Computed values

Q: What does HSE06 hybrid DFT give for CSe2 (space group Pa-3)?
A: The calculated energy gap is 3.19 eV.

Q: What does DFT (PBEsol) give for CoNiGe2Si2 (space group R3m) (under 7.5 GPa)?
A: The density of states within about 0.2 eV of the Fermi energy is 0.192 states/eV per atom.

Q: What does MACE-MPA-0 (machine-learned potential) give for HgZnSSe (space group P63mc)?
A: The bulk elastic modulus is 52 GPa.

Q: What does PET-OMat-S (machine-learned potential) give for MnFe6Pd (space group Pmm2)?
A: The Hill shear modulus is 65.70 GPa, the Hill Young's modulus EH is 159.5 GPa, the ν (Hill average) is 0.214, the polycrystalline longitudinal sound velocity is 4.629 km/s, the polycrystalline transverse sound velocity is 2.793 km/s and the Debye temperature (elastic) is 399.0 K.

Task: estimate the DFT-LDA result for Mg4Zn3O7 (space group R-3m) (under 2 GPa).
Answer: conduction-band effective mass 0.31 m₀

Q: What does HSE06 hybrid DFT give for Sr3AsClBr2 (space group P4/mmm)?
A: The average volume per atom is 34.3 Å³ per atom.

Task: estimate the HSEsol result for Mg2ZrTiO6 (space group R3) (+3% equibiaxial strain in (11-20)).
Answer: onset of the high-absorption region (α ≥ 10/μm) 5.306 eV, R(589 nm) 11.75 %, refractive index n (λ = 589 nm) 2.043, extinction coefficient κ (λ = 589 nm) 0.000, refractive index n (λ = 193 nm) 2.195 and extinction coefficient κ (λ = 193 nm) 0.747

Q: What does r2SCAN meta-GGA give for Ga2TeS (space group P4/mmm) (under 4 GPa)?
A: The average volume per atom is 20.6 Å³ per atom.

Q: What does HSE06 hybrid DFT give for MgHgTe2 (space group Pmn21) (+1.5% uniaxial strain along [010], other dimensions held)?
A: The average nearest-neighbor distance is 2.821 Å, the distance from mercury to the closest atom in its first coordination shell is 2.848 Å and the maximum first-shell bond length around mercury is 2.868 Å.

Q: What does BEEF-vdW give for Ba2Ni3O8 (space group C2/m)?
A: The conduction-band effective mass is 2.02 m₀.

Q: What does r2SCAN meta-GGA give for Mg3Zn3S5Se (space group P1) (-2.4% uniaxial strain parallel to [100])?
A: The direction-averaged hole mass mh (harmonic mean) is 0.621 m₀, the strain energy is 2.778 meV atom⁻¹ and the uniaxial stress (tension positive) is -1.647 GPa.

Task: estimate the HSE06 hybrid DFT result for ScAgCr2O8 (space group I-4m2) (under 4 GPa).
Answer: conduction-band effective mass 1.22 m₀

Task: estimate the AM05 result for Cs2SbF6 (space group Fm-3m) (remark: doubtful: the average over energy may be far from the value at the Fermi level itself, and can even change the other way).
Answer: density of states within about 0.2 eV of the Fermi energy 0.516 states/eV per atom

Q: What does CHGNet 0.3.0 (machine-learned potential) give for Pt3Pd4Cu (space group I4/mmm) (at 15 GPa)?
A: The average volume per atom is 14.1 Å³ per atom.

Q: What does r²SCAN+rVV10 give for GaBN2 (space group Pmma)?
A: The ρ_calc is 3.873 g/cm3, the average nearest-neighbor distance is 1.543 Å, the a-axis length is 6.652 Å, the b is 2.765 Å, the c-axis length is 5.061 Å and the ⟨dNN⟩ (Ga site, 3-fold coordination) is 1.801 Å.

Task: estimate the DFT (PBEsol) result for Cd2GeSe4 (space group Ama2) (remark: doubtful: it relaxed to a cell whose proportions differ from the given one's by over 8%).
Answer: total-energy difference E − E(ordered I-4) 98.95 meV atom⁻¹

Task: estimate the HSE06 hybrid DFT result for LuGe3 (space group Cmcm) (with the lattice vectors of TiGe3).
Answer: calculated energy gap 0.00 eV

Q: What does DFT (PBEsol) give for MnRu2Sb (space group Fm-3m)?
A: The Debye temperature (elastic) is 419.8 K.

Task: estimate the SOGGA result for Mo2IrPt5 (space group Amm2) (-1% equibiaxial strain in (001)).
Answer: average volume per atom 14.6 Å³ per atom

Task: estimate the B1WC result for NiNa2Mn2O6 (space group R3).
Answer: calculated energy gap 3.01 eV

Q: What does PET-OMAD-S (machine-learned potential) give for YTi2N3 (space group I4/mmm)?
A: The min. optical phonon freq. at Γ (imag. as negative) is 189.6 1/cm.

Q: What does WC give for BaSCl (space group C2/m)?
A: The calculated minimum direct band gap is 2.306 eV.

Task: estimate the r2SCAN meta-GGA result for Cr3Hf2Ta3C8 (space group P2/m) (+4.5% uniaxial deformation along [001], cell otherwise fixed).
Answer: density of states within about 0.4 eV of the Fermi energy 0.318 states/eV per atom, spin polarisation near the Fermi level 40.90 % and largest single-site spin moment (m_max) 2.508 μ_B

Q: What does rev-vdW-DF2 give for Nb2MoWSe8 (space group Pm) (+1% biaxial strain in the (001) plane)?
A: The R(589 nm) is 40.56 %, the refractive index n (λ = 589 nm) is 4.334, the extinction coefficient κ (λ = 589 nm) is 0.846, the refractive index n (λ = 193 nm) is 1.348 and the extinction coefficient κ (λ = 193 nm) is 2.183.

Q: What does MACE-MPA-0 (machine-learned potential) give for Ti2PdAuGa4 (space group Amm2) (remark: doubtful: it relaxed to a cell whose proportions differ from the given one's by over 8%)?
A: The Hill shear modulus is 34.97 GPa, the Hill Young's modulus EH is 95.79 GPa, the ν (Hill average) is 0.369, the polycrystalline longitudinal sound velocity is 4.429 km/s, the polycrystalline transverse sound velocity is 2.015 km/s and the Debye temperature (elastic) is 266.5 K.

Task: estimate the SevenNet-l3i5 (machine-learned potential) result for BaReF6 (space group R-3).
Answer: enthalpy of formation -2.79 eV atom⁻¹

Q: What does r2SCAN meta-GGA give for CdCoF5 (space group Immm)?
A: The enthalpy of formation is -2.27 eV atom⁻¹.

Task: estimate the SevenNet-l3i5 (machine-learned potential) result for ZrTi2Si3 (space group I4/mmm).
Answer: min. optical phonon freq. at Γ (imag. as negative) 62.16 1/cm

Q: What does HSE06+D3 give for C2ClNO (space group P-1) (under 1.5 GPa)?
A: The calculated minimum direct band gap is 4.896 eV.

Q: What does DFT-LDA give for Pt (space group R-3m)?
A: The average volume per atom is 14.9 Å³ per atom.
Experimentally, Pt (Fm-3m) has a volume of 15.09 Å³/atom (diffraction).

Task: estimate the revTPSS result for HfMnC (space group P-62m) (-2.4% equibiaxial strain in (0001)).
Answer: density of states within about 0.2 eV of the Fermi energy 0.610 states/eV per atom

Q: What does B3LYP give for Ga4SbAs3 (space group Cm) (-1.5% uniaxial strain along [001])?
A: The calculated minimum direct band gap is 0.811 eV.
Experiment gives GaAs0.75Sb0.25 (alloy, F-43m) a band gap of 1.08 eV (film, 300 K, photoemission).